Crystal  Space group  Case  observed  Method  Remark  Result
orthorhombic CaRhAs$_2$  Pnma  -  -  r2SCAN+rVV10, from the Fermi surface  -  mean plasma frequency 3.06 eV
AgIn2AsTe2  Cc  temperature: 300  -  derived from AMSET without the carriers' screening of phonons (r2SCAN's bands fitted to HSE06's, with spin-orbit coupling), and from the phonons' Boltzmann equation (r2SCAN+rVV10)  -  figure of merit zT at 600 K and optimal electron doping, with κ$_l$ scaled from its 300 K value 0.398
tetragonal CuGaAl$_4$Se$_8$  P-42m  -  -  DFT (r2SCAN)  -  density 4.34 g/cm^3; formation energy ΔE$_{cp}$ relative to the most competing phases 9 meV atom⁻¹; cohesive energy 3.83 eV atom⁻¹
Cu2ZnGeTeS3  P1  -  -  DFT (r2SCAN)  -  net magnetic moment μ 0.00 Bohr magnetons per atom
Mg2CdO3  P-3m1  (10-12) surface  -  r2SCAN+rVV10  -  valence band maximum below the vacuum level 5.28 eV
wurtsalt ZnZrN$_2$  P3m1  -  -  DFT (r2SCAN)  -  compression modulus 193 GPa
monoclinic Zn$_5$In$_2$Te$_8$  C2  temperature: 300  -  Boltzmann equation in r2SCAN+rVV10  -  κ$_l$,avg (300 K, phonon BTE, r2SCAN) 4.58 W/m-K; 300 K lattice thermal conductivity (LTC) in the lowest-κ direction from r2SCAN Boltzmann transport calculations 3.35 W/m-K; lattice thermal conductivity anisotropy ratio κ$_{max}$/κ$_{min}$ at room temperature (BTE, r2SCAN) 1.60; mean relative phonon linewidth at room temperature (BTE, r2SCAN) 1.01 %; relative coherence contribution to the lattice thermal conductivity at room temperature (BTE, r2SCAN) 2.35 %
orthorhombic Cs$_2$TeS$_2$  Cmc2$_1$  -  -  r2SCAN+rVV10  -  d$_h$ 14.9 pC/N; minimum principal converse piezoelectric coefficient d with the field along the polar axis -3.9 pC/N; maximum shear-mode piezoelectric charge coefficient 22.6 pC/N; max. thickness-shear k² 6.1 %
inverse spinel NiFe2O4  Imma  -  NiFe2O4 (Fd-3m): thermal conductivity 12.3 W/(m K) (polycrystal, 93.3% dense, 300 K, laser flash diffusivity)  Boltzmann equation in r2SCAN+U  without scattering by spins  κ$_L$,max/κ$_L$,min at room temperature from the r²SCAN+U phonon BTE 1.08; smallest principal value of the lattice thermal conductivity tensor at room temperature from the Boltzmann transport equation with r²SCAN+U 27.79 W/m-K; mean phonon thermal conductivity κ$_{ph}$ at room temperature calculated using r2SCAN with a Hubbard U correction 29.09 W/m-K
WF6  Pnma  (120) surface  -  r2SCAN+rVV10  -  surface energy 0.14 J/m2
NaZr4Se8  R-3m  -  -  a learned potential, quasi-harmonic to first order, on a structure that the potential relaxed and DFT didn't  -  orientationally averaged coefficient of linear thermal expansion α at room temperature from a machine-learned interatomic potential 17.8 10⁻⁶/K; Grüneisen parameter γ at room temperature (MLIP) 0.692; constant-volume temperature derivative of pressure at room temperature from a machine-learned force field 1.05 MPa/K; MLIP-predicted coefficient of thermal expansion α$_a$ at room temperature 11.2 10⁻⁶/K; coefficient of thermal expansion in the b direction at room temperature calculated with a machine learning interatomic potential 11.2 10⁻⁶/K; coefficient of linear thermal expansion parallel to c at room temperature (machine learning force field) 31.0 10⁻⁶/K
orthorhombic ScNbB$_3$  Cmcm  -  -  isotropic Eliashberg theory in r2SCAN  -  r2SCAN superconducting transition temperature from isotropic Eliashberg theory including any spin-orbit correction 0.1 K
IrSbTe  P213  -  -  r2SCAN+D4, without spin-orbit coupling  -  conduction-band effective mass 0.91 mₑ
tetragonal In$_2$SnTe  I-42d  (111) face  -  r2SCAN+rVV10  -  surface energy 0.56 J/m2
MnB4  Pnnm  -  -  DFT (r2SCAN)  -  spectral width of the hyperbolic region 0.02 eV; chroma C* 1; CIE L* 72; color coordinate a* 1; b* (yellowness/blueness) 0.0; minimum plasma energy over polarizations 1.48 eV
orthorhombic InBr$_2$  Pnna  -  -  strained cells' levels (r2SCAN, without spin-orbit coupling)  -  hole deformation potential 4.3 eV
monoclinic CuMn$_3$Br$_8$  C2/m  -  -  r2SCAN+U+rVV10  -  average volume per atom 26.2 Å^3/atom
MgGa2SiN4  Pmn21  -  -  r2SCAN with independent particles and G0W0's gap  -  constringence 41.6; polarization-dependent absorption edge shift 0.11 eV; independent-particle electronic dielectric constant 4.22; maximum theoretical power conversion efficiency (PCE) of a solar absorber layer 500 nm thick 0.0 %; linear absorption coefficient at a wavelength of 589 nm 0.00 per μm
tetragonal Al$_4$GeSb$_2$Te  I-42m  -  -  perturbation theory (r2SCAN)  -  ε$_{inf}$ specified in the AMSET settings 10.1
tetragonal ThCu$_4$Al$_8$  I4/mmm  -  -  DFT (r2SCAN)  -  formation enthalpy -0.30 eV atom⁻¹
cubic Ba$_6$Mg$_{23}$  Fm-3m  -  -  DFT (r2SCAN)  -  percentage of the positive CTE contribution offset by negative-Grüneisen modes at room temperature (r2SCAN) 0.00 %; mean linear thermal expansion coefficient at room temperature within the full quasi-harmonic approximation (r2SCAN) 22.7 10⁻⁶/K; estimated high-temperature thermal pressure coefficient (r2SCAN) 1.60 MPa/K
orthorhombic Si$_2$BP  Pna2$_1$  wavelength: 580, thickness: 600, diameter: 10, bias: 0.5, gap: HSE06, bands: semilocal  -  HSE06, without spin-orbit coupling  -  calculated energy gap of the photodiode's absorbing layer 1.09 eV
tetragonal CuMg$_2$AlSe$_4$  I-4  -  -  r2SCAN+rVV10  -  net magnetic moment μ 0.00 Bohr magnetons per atom
trigonal Y$_2$ZrN$_3$  P-3m1  -  -  DFT (r2SCAN)  -  minimum plasma energy over polarizations 3.57 eV; second-highest principal plasma energy divided by the highest 1; solar absorptance of a flat surface 46 %; visible light transmission (VLT) at 10 nm film thickness 91 %; −Re(ε)/Im(ε) at a wavelength of 633 nm 0.46; reflectance at 633 nm 27 %
Be2Ge2As3P  C2  -  -  r2SCAN, from the elastic constants  -  polycrystalline longitudinal sound velocity 5.98 km/s; transverse elastic wave velocity v$_t$ of the polycrystalline material 3.68 km/s; Debye characteristic temperature from elastic data 449 K
scheelite-type PbWO$_4$  -  -  formation enthalpy -1121 kJ/mol, or -1.9369 eV/atom (298 K)  r2SCANh  -  formation enthalpy -2.05 eV atom⁻¹
chalcopyrite MgSnAs$_2$  I-42d  -  -  an optimally tuned hybrid (PBE-based)  -  optimally tuned short-range exact-exchange fraction 27.1 %; Wannier function spread (tuning orbital) 3.12 Å²
monoclinic Cu2SiS3  Cc  -  -  DFT (r2SCAN)  -  r2SCAN Boltzmann-transport lattice thermal conductivity κ$_l$ along the best-conducting direction at room temperature 5.06 W/m-K
In3AsS3  Cm  -  -  HSEsol  -  average volume per atom 27.3 Å^3/atom
tetragonal Ba$_2$ThS$_6$  P4$_2$/nmc  -  volume 26.68 Å³/atom (100 K, diffraction)  r2SCAN+rVV10  -  average volume per atom 26.9 Å^3/atom
ThZnAsN  P4/nmm  temperature: 300, grain: 20, mass of: N, mass: 28.0  -  Boltzmann equation in r2SCAN, with N's mass set to 28  -  κ$_l$,avg (T = 300 K, grain size 20 nm, BTE/r2SCAN, mass of one species altered) 3.16 W/m-K
tetragonal SrCu$_2$O$_2$  I4$_1$/amd  -  -  derived from AMSET without the carriers' screening of phonons (r2SCAN's bands fitted to HSE06's, with spin-orbit coupling), and from the phonons' Boltzmann equation (r2SCAN+U)  -  maximum p-type thermoelectric figure of merit at room temperature (calculated κ$_L$) 0.0206